DFT results

HSE predicts that wolframite-type InVO4 in P2/c (+3% biaxial strain in the (001) plane, other dimensions held) has a calculated lowest direct band-gap energy E_dir of 2.975 eV.
GGA-PBEsol predicts that HgZn₂CdSSe₃ in Cm (+1.5% biaxial strain in the (001) plane, other dimensions held) has a calculated lowest direct band-gap energy E_dir of 0.268 eV.
HSE predicts that Ba₄SSe₃ in P4/mmm has a calculated lowest direct band-gap energy E_dir of 2.865 eV.
r2SCAN+SOC gives AgCuZnSiSe4 in I-4 (+0.5% biaxial strain in the (100) plane) a calculated lowest direct band-gap energy E_dir of 0.673 eV.
GAM gives Ba₂AlO₃Br in P4/nmm a calculated lowest direct band-gap energy E_dir of 3.641 eV.
HSE predicts that Cs2YLuS4 in P-3m1 has a calculated lowest direct band-gap energy E_dir of 3.856 eV.
r²SCAN gives SrCO₃ in R3m (-2.25% biaxial strain in the (11-20) plane) a calculated lowest direct band-gap energy E_dir of 5.373 eV.
HSE gives SrCa4CdS6 in C2/m a calculated lowest direct band-gap energy E_dir of 3.699 eV.
GGA-PBEsol gives V4Co4SiGe3 in P-43m (at 8 GPa) a calculated lowest direct band-gap energy E_dir of 0.998 eV.
TM predicts that YInS₂ in R3̄m (on the lattice of ScInS2) has a calculated lowest direct band-gap energy E_dir of 0.965 eV.
DFT-LDA gives CaF₂ in Fm3̄m a calculated lowest direct band-gap energy E_dir of 7.603 eV. Experiment gives it a smallest direct gap of 12.1 eV (far-UV reflectance).
HSE06+D3(BJ) predicts that ZnN₆ in P2₁/c has a calculated lowest direct band-gap energy E_dir of 5.386 eV.
HISS predicts that Au₂TeS₃ in Cc has a calculated lowest direct band-gap energy E_dir of 1.891 eV.
optB88-vdW predicts that Tl₂CdZnF₆ in P4/mmm has a calculated lowest direct band-gap energy E_dir of 3.941 eV.
HLE17 predicts that Hf₃GeO₈ in Pmmm has a calculated lowest direct band-gap energy E_dir of 1.966 eV.
HSE predicts that Mg₂PbSnS₄ in Pmm2 has a calculated lowest direct band-gap energy E_dir of 1.578 eV.
HSE gives Ga₃AlN₃Sb in Cm (remark: doubtful) a calculated lowest direct band-gap energy E_dir of 0.589 eV.
PBEsol+D3 predicts that NaAgIn2S4 in I-4 has a calculated lowest direct band-gap energy E_dir of 1.174 eV.
HSE predicts that Sc₄TiO₈ in C2/m (-1.5% biaxial strain in the (010) plane) has a calculated lowest direct band-gap energy E_dir of 4.638 eV, a strain-induced change in total energy of 4.725 meV/atom and a mean in-plane normal stress in the tension-positive convention of -4.227 GPa.
DSH predicts that Ca₃MgPNI₂ in Pm has a calculated lowest direct band-gap energy E_dir of 2.976 eV.
GGA-PBEsol predicts that InAl2PAs2 in P3m1 has a calculated lowest direct band-gap energy E_dir of 0.908 eV.
GGA-PBEsol gives Ca2Ta2O7 in P-1 (on the lattice of Ca2V2O7) a calculated lowest direct band-gap energy E_dir of 4.188 eV.
HSE predicts that LiAlH₂ in Cmcm has a calculated lowest direct band-gap energy E_dir of 0.785 eV.
HSE gives AgCs₂AlF₆ in Fm3̄m (on the lattice of AgTl2AlF6) a calculated lowest direct band-gap energy E_dir of 5.707 eV.
QSGW predicts that MgCN₂ in P6₃/mmc (+2.25% shear strain between [1-100] and [0001]) has a calculated lowest direct band-gap energy E_dir of 7.073 eV.
HSE predicts that YOF in Pnma has a calculated lowest direct band-gap energy E_dir of 7.405 eV. In the lab, YOF (R-3m) shows a band gap of 7.2 eV (powder).
mTASK predicts that MgCdSi₂As₄ in I4̄ (+2.4% uniaxial strain along [110]) has a calculated lowest direct band-gap energy E_dir of 2.219 eV.
HSE gives CuGaSeTe in Cc a calculated lowest direct band-gap energy E_dir of 1.313 eV and a harmonic mean of the directional hole effective masses of 0.241 m0. Experiment gives CuGaSeTe (I-42d) a band gap of 1.5 eV (film, optical transmittance and reflectance).
DSH gives BaZn2O3 in Immm (on the lattice of SrZn2O3) a calculated lowest direct band-gap energy E_dir of 4.779 eV.
HSE predicts that 15R-ZnS (+1.6% biaxial strain in the (0001) plane, other dimensions held) has a calculated lowest direct band-gap energy E_dir of 3.305 eV. In the lab, unstrained ZnS (cubic, F-43m) shows a band gap of 3.68 eV (298 K).
GW (G₀W₀@PBE) predicts that HfZr₂TiO₈ in Pm (+3% biaxial strain in the (001) plane) has a calculated lowest direct band-gap energy E_dir of 5.717 eV.
HSE predicts that InAlWO₆ in P3̄1c (+3% biaxial strain in the (0001) plane) has a calculated lowest direct band-gap energy E_dir of 4.031 eV.